Computed values

At the r2SCAN level, LuSF in P4/nmm shows a calculated density of 8.17 g/cm^3, an energy above the convex hull of competing phases of 23 meV per atom and a cohesive energy of the solid of 5.94 eV atom⁻¹. In experiments on LuSF (hexagonal β, P63/mmc), the density is 6.73 g/cm³ (X-ray density).
According to r2SCAN, ordered ZnSe0.5S0.5 in P-4m2 has a calculated density of 4.76 g/cm^3, an energy above the convex hull of competing phases of 10 meV per atom and a cohesive energy of the solid of 3.01 eV atom⁻¹.
According to HSE06, Ti3Ru2CuSb3 in Imm2 has a theoretical E_gap of 1.0 eV.
At the Boltzmann equation in r2SCAN level, Cs2NaPO4 in P21/m (temperature: 300) shows a mean phonon thermal conductivity at 300 K calculated with the r2SCAN functional of 1.01 W/(m K).
According to r2SCAN+rVV10, Ag2IF·H2O in P21 has a volume of 16 Å^3/atom.
At the DD-r2SCANH with spin-orbit coupling level, InO(OH) (indium oxide hydroxide) in Pmn21 shows a theoretical E_gap of 4.8 eV. As measured, it has an optical gap of 3.7 eV (at an unstated temperature, by diffuse reflectance, on a powder).
According to r2SCAN, SrAu2O4 in I41/a has an ε∞ of 5.84, a lowest optical phonon frequency at Γ of 104 cm⁻¹, an ω_max(Γ) with LO–TO splitting of 674 cm⁻¹, a combined spectral width of the hyperbolic regions of 69 cm⁻¹ and a lowest polar transverse optical phonon frequency ωTO of 107 cm⁻¹.
According to r2SCAN, CsSrAu4 in P6/mmm has a calculated density of 9.50 g/cm^3, an energy above the convex hull of competing phases of 2 meV per atom, a cohesive energy of the solid of 3.25 eV atom⁻¹ and a density of states at the Fermi energy of 0.25 per eV per atom.
At the r2SCAN level, RbTeO2F in Cm shows a net magnetization of 0.0 μ_B/atom.
At the r2SCAN+rVV10 level, Ge2Cl3F in Cm shows a heat of formation of -1.2 eV atom⁻¹.
According to perturbation theory (r2SCAN), sulvanite copper niobium selenide in P-43m has an optical dielectric constant (AMSET input) of 6.9.
According to r2SCAN, of the electrons alone, PtGeS in P213 has an optical index n of 4.093 and a birefringence Δn of 0.000.
At the r2SCAN+rVV10 level, CsNa2Ag3Sb2 in R-3m shows a theoretical E_gap of 0.7 eV.
According to r2SCAN, MgTlAs in F-43m has an ε∞ of 44.52.
At the r2SCAN level, BaAu2Sb2 in I4/mmm shows a calculated density of 9.52 g/cm^3, an energy above the convex hull of competing phases of 86 meV per atom, a cohesive energy of the solid of 3.38 eV atom⁻¹ and a density of states at the Fermi energy of 0.39 per eV per atom.
According to HSE06, CuScTe2 in P3m1 has a theoretical minimum direct band gap of 1.50 eV.
According to PBEsol, from the optical spectrum, LiMgPtGe in F-43m (wavelength: 633, thickness: 10) has a plasma frequency of the conduction electrons of 6.26 eV.
According to r2SCAN+D4, C2Se2Cl4 in C2/m has a calculated density of 2.44 g/cm^3 and an energy above the convex hull of competing phases of 440 meV per atom.
At the PBE level, Rh3Pd3AsTe2 in P-62m shows a calculated density of 10.46 g/cm^3, an energy above the convex hull of competing phases of 66 meV per atom, a cohesive energy of the solid of 4.31 eV atom⁻¹ and a density of states at the Fermi energy of 0.83 per eV per atom.
According to r2SCAN, KPt2Si2 in I4/mmm has a heat of formation of -0.5 eV atom⁻¹.
According to r2SCAN, CaIrSi3 in I4mm has a net magnetization of 0.0 μ_B/atom.
At the r2SCAN+D4 level, GaMoO4 in C2/m (remark: without LO-TO splitting) shows an ω_max(Γ) of 854 cm⁻¹.
According to PBEsol, La2C2S in C2/m has a calculated density of 5.62 g/cm^3 and a density of states at the Fermi energy of 0.40 per eV per atom.
According to r2SCAN, Sr3Sc2O5Cl2 in I4/mmm has a net magnetization of 0.0 μ_B/atom.
According to r2SCAN+U, Li2FeTcO6 in R-3 has a volume of 10 Å^3/atom.
According to a learned potential, Reuss's bound at 300 K, on a structure that the potential relaxed and DFT didn't, Li4MnZr2Br12 in Cmmm has a MLFF Reuss bound on the bulk modulus at T = 300 K of 19.5 GPa.
According to r2SCAN, Ba3Ge2C6H3 in P-6m2 has a calculated density of 4.60 g/cm^3, an energy above the convex hull of competing phases of 9 meV per atom, a cohesive energy of the solid of 5.12 eV atom⁻¹ and a density of states at the Fermi energy of 0.12 per eV per atom.
According to r2SCAN, CsHfF5 in C2/m has an ε∞ of 2.19, a lowest optical phonon frequency at Γ of 49 cm⁻¹ and an ω_max(Γ) with LO–TO splitting of 605 cm⁻¹.
According to r2SCAN, RaBa in Fd-3m has a calculated density of 4.39 g/cm^3, a cohesive energy of the solid of 1.74 eV atom⁻¹ and a density of states at the Fermi energy of 1.16 per eV per atom.
At the r2SCAN+rVV10 level, CsNaCdSe2 in I-4m2 shows a calculated density of 4.72 g/cm^3, an energy above the convex hull of competing phases of -4 meV per atom and a cohesive energy of the solid of 2.89 eV atom⁻¹.
According to HSE06, Li4MgSeS2 in R3m has a theoretical E_gap of 4.2 eV.
According to r2SCAN+rVV10, BaMgHg2 in P4/mmm has a calculated density of 8.78 g/cm^3, an energy above the convex hull of competing phases of 82 meV per atom, a cohesive energy of the solid of 1.78 eV atom⁻¹ and a density of states at the Fermi energy of 0.56 per eV per atom.